Crystal & Space group & Case & measured & Method & Cell volume per atom [Å^3/atom] \\
\hline
ZrSnF6 & #225 & - & ZrSnF6 (P2/c): volume 13.83 Å³/atom (295 K, diffraction) & PBE & 22.1 \\
Cs2LiAlI6 & #225 & - & - & r2SCAN+rVV10 & 38.0 \\
BaCrO4 & #141 & - & BaCrO4 (Pnma): volume 15.38 Å³/atom (diffraction) & r2SCAN+U & 17.7 \\
NaPO3 & P21/c & - & NaPO3 (Pnma): volume 13.46 Å³/atom (diffraction) & r2SCAN & 13.4 \\
LaTa5B4C2 & #47 & NSP calculation & - & PBE & 12.6 \\
KMo2F7 & C2 & - & - & r2SCAN & 15.4 \\
pyrite-type ZnS2 & - & - & - & r2SCAN & 17.5 \\
LuNiAl4 & #63 & - & - & PBE & 16.9 \\
NaLiGeO3 & #4 & - & - & r2SCAN & 12.1 \\
NaZnP & #129 & - & - & r2SCAN & 18.6 \\
TiV & Fd-3m & - & - & PBE & 15.3 \\
Ba8Sr5Au4Si2 & #71 & - & - & PBE & 44.5 \\
Rb4I3Br & Cmmm & - & - & r2SCAN+rVV10 & 46.5 \\
PbSn2Br2F4 & C2/m & - & - & r2SCAN+rVV10 & 21.3 \\
BaNi2Sn2 & Cmcm & - & - & r2SCAN & 23.4 \\
Cu2GaSe2I & I-4m2 & - & - & r2SCAN+rVV10 & 23.1 \\
Bi2CoFeO6 & #99 & - & - & r2SCAN+U & 13.2 \\
Ca2Ir9B6 & #191 & - & - & r2SCAN & 13.8 \\
CsNbMoO6 & #46 & - & - & r2SCAN & 16.0 \\
Cs4RbGdTe4 & I222 & - & - & PBE & 57.9 \\
stannite Cu2HgGeS4 & I-42m & - & volume 19.84 Å³/atom (diffraction) & PBE & 20.5 \\
BaLa2S4 & #122 & - & - & r2SCAN & 25.8 \\
NaCuO2 & #63 & - & NaCuO2 (C2/m): volume 11.45 Å³/atom (diffraction) & r2SCAN & 12.9 \\
Li4CrN3 & #64 & - & - & r2SCAN & 9.4 \\